Calculated properties

monoclinic HfO₂ [P2₁/c], under biaxial strain of -2.4% in the (001) plane / MACE-MPA-0 (machine-learned potential) / mean atomic volume 11.4 Å^3/atom [measured: unstrained HfO2 (P21/c): volume = 11.53 Å³/atom (diffraction)]
tetragonal Ir1 La2 Pd3 Si4 [P4mm] / PET-MAD-S 1.6 (machine-learned potential) / mean atomic volume 18.2 Å^3/atom
tetragonal Al3 As2 P1 [I4̄m2] / r2SCAN / mean atomic volume 22.1 Å^3/atom
monoclinic Ga2 N4 Sc1 Y1 [Cm] / LDA / mean atomic volume 11.2 Å^3/atom
Mg4MnO5 [R-3m], -0.8% uniaxial strain along [0001] / MACE-MPA-0 (machine-learned potential) / mean atomic volume 10.1 Å^3/atom
orthorhombic O3 Pb1 Ti1 [Amm2] / PBEsol+U / mean atomic volume 12.3 Å^3/atom [measured: O3 Pb1 Ti1 (P4mm): volume = 12.66 Å³/atom (90 K, diffraction)]
tetragonal Cu1 In1 O2 [P4mm] / PBEsol / mean atomic volume 11.9 Å^3/atom [measured: Cu1 In1 O2 (R-3m): volume = 13.60 Å³/atom (diffraction)]
hexagonal Al5 W1 [P6₃22] / r2SCAN / mean atomic volume 15.1 Å^3/atom